Computed values

[PBE] Heusler SnNiCu₂: electronic density of states near the Fermi level (within about 0.2 eV) = 0.447 states/eV per atom, average Fermi velocity = 7.242 10⁵ m/s
[rVV10] ZrVS₂Te₂ (P6̄m2), keeping the WZrS₂Te₂ lattice: electronic density of states near the Fermi level (within about 0.2 eV) = 0.853 states/eV per atom, spin polarization near EF = -22.35 %, highest spin magnetic moment among all atomic sites = 0.732 Bohr magnetons
[revPBE] Ga2InNSb2 (P3m1): electronic density of states near the Fermi level (within about 0.2 eV) = 0.273 states/eV per atom
[PBE] Co₃Ir (P6̄m2), (0001)-plane biaxial strain: -2%: electronic density of states near the Fermi level (within about 0.2 eV) = 1.174 states/eV per atom, average Fermi velocity = 2.764 10⁵ m/s, spin polarization near EF = -4.86 %, highest spin magnetic moment among all atomic sites = 1.709 Bohr magnetons
[vdW-DF-cx] HAsTe3 (R-3): electronic density of states near the Fermi level (within about 0.2 eV) = 0.491 states/eV per atom
[r2SCAN] Ni₃PdSi₄ (Pm), uniaxial strain ∥ [001]: +2.4%: electronic density of states near the Fermi level (within about 0.2 eV) = 0.299 states/eV per atom, strain energy = 3.376 meV/atom, tension-positive uniaxial stress = 3.800 GPa
[PBE] TiHfN₂ (P6̄m2): electronic density of states near the Fermi level (within about 0.2 eV) = 0.284 states/eV per atom
[MS2] Hf₃P₂S₃ (P6̄2m): electronic density of states near the Fermi level (within about 0.2 eV) = 0.126 states/eV per atom
[MS2] MoMn (Cmmm): electronic density of states near the Fermi level (within about 0.2 eV) = 0.791 states/eV per atom, average Fermi velocity = 5.267 10⁵ m/s, spin polarization near EF = 29.75 %, highest spin magnetic moment among all atomic sites = 1.592 Bohr magnetons
[PBEsol] ZrN (P6₃/mmc): electronic density of states near the Fermi level (within about 0.2 eV) = 0.265 states/eV per atom
[r2SCAN] CrHfN₂ (P3m1), keeping the HfWN₂ lattice: electronic density of states near the Fermi level (within about 0.2 eV) = 0.615 states/eV per atom, average Fermi velocity = 2.804 10⁵ m/s, spin polarization near EF = -21.87 %, highest spin magnetic moment among all atomic sites = 3.064 Bohr magnetons
[PBEsol] TiSeTe (R3m), keeping the MoSeTe lattice: electronic density of states near the Fermi level (within about 0.2 eV) = 0.815 states/eV per atom, average Fermi velocity = 2.751 10⁵ m/s
[vdW-DF-cx] Pd4SiGe3 (Pm), at 20 GPa: electronic density of states near the Fermi level (within about 0.2 eV) = 0.238 states/eV per atom
[r2SCAN] Cu₂Ta (Fd3̄m): electronic density of states near the Fermi level (within about 0.2 eV) = 1.796 states/eV per atom
[revPBE] W₂Ti (Cmmm), (001)-plane biaxial strain: -1.5%: electronic density of states near the Fermi level (within about 0.2 eV) = 0.935 states/eV per atom, strain energy = 7.658 meV/atom, mean in-plane stress σ∥ (positive = tensile) = -5.232 GPa
[PBEsol] Co₃Fe₃Si₂ (R3m), (0001)-plane biaxial strain: +1%: electronic density of states near the Fermi level (within about 0.2 eV) = 0.443 states/eV per atom, spin polarization near EF = -0.31 %, highest spin magnetic moment among all atomic sites = 2.689 Bohr magnetons
[PBE] AgIn (P-6m2), +4.5% biaxial strain in the (0001) plane: electronic density of states near the Fermi level (within about 0.2 eV) = 0.320 states/eV per atom, average Fermi velocity = 11.24 10⁵ m/s, mean in-plane stress σ∥ (positive = tensile) = 2.280 GPa
[SCAN] Hg₄CsAs₃ (P4/mmm): electronic density of states near the Fermi level (within about 0.2 eV) = 0.319 states/eV per atom
[LDA] PtTiS₂Se₂ (P3̄m1), (0001)-plane biaxial strain: +3% (remark: doubtful): electronic density of states near the Fermi level (within about 0.2 eV) = 0.349 states/eV per atom
[PBE] SnAs (R3m), keeping the BiAs lattice: electronic density of states near the Fermi level (within about 0.2 eV) = 0.449 states/eV per atom, average Fermi velocity = 10.53 10⁵ m/s
[PBE] TaSbSe5 (I4mm): electronic density of states near the Fermi level (within about 0.2 eV) = 0.432 states/eV per atom
[LAK] Sn₂HgCa (P4/mmm): electronic density of states near the Fermi level (within about 0.2 eV) = 0.489 states/eV per atom
[LAK] Nb₂TaC₃ (Immm), uniaxial strain ∥ [001]: -1.5%: electronic density of states near the Fermi level (within about 0.2 eV) = 0.314 states/eV per atom
[PBE+D3(BJ)] Sn₂S₂SeTe (P3m1), (0001)-plane biaxial strain: +2%: electronic density of states near the Fermi level (within about 0.2 eV) = 0.242 states/eV per atom, strain energy = 6.252 meV/atom, mean in-plane stress σ∥ (positive = tensile) = 2.039 GPa
[LDA] BAl₃Sb₄ (Pmm2): electronic density of states near the Fermi level (within about 0.2 eV) = 0.330 states/eV per atom
[optB88-vdW] Ti4InAlO2 (P-6m2), -0.8% biaxial strain in the (10-10) plane: electronic density of states near the Fermi level (within about 0.2 eV) = 0.654 states/eV per atom
[PBEsol] Hf₅CN₄ (C2/m), uniaxial strain ∥ [010]: -1.5%: electronic density of states near the Fermi level (within about 0.2 eV) = 0.274 states/eV per atom
[PBEsol] IrTi₂HfSi₄ (Pm), (001)-plane biaxial strain: -1.2%: electronic density of states near the Fermi level (within about 0.2 eV) = 0.491 states/eV per atom
[r2SCAN] ZrTaSiN (R3m): electronic density of states near the Fermi level (within about 0.2 eV) = 0.230 states/eV per atom, average Fermi velocity = 3.706 10⁵ m/s
[RPBE] CoAl3 (P4/mmm), +2.4% uniaxial strain along [100], other dimensions held: electronic density of states near the Fermi level (within about 0.2 eV) = 0.497 states/eV per atom, average Fermi velocity = 5.463 10⁵ m/s, strain energy = 5.291 meV/atom, tension-positive uniaxial stress = 4.363 GPa
[r2SCAN] Tl₃Lu (Pm3̄m) (remark: doubtful): electronic density of states near the Fermi level (within about 0.2 eV) = 0.465 states/eV per atom
[WC] Cu2Sb-type MnAlGe (P4/nmm), -3% uniaxial strain along [001]: electronic density of states near the Fermi level (within about 0.2 eV) = 0.587 states/eV per atom, spin polarization near EF = -63.24 %, highest spin magnetic moment among all atomic sites = 1.609 Bohr magnetons [experimental value: unstrained MnAlGe (P4/nmm): ordered moment 1.4 μB (powder, for Mn, neutron diffraction)]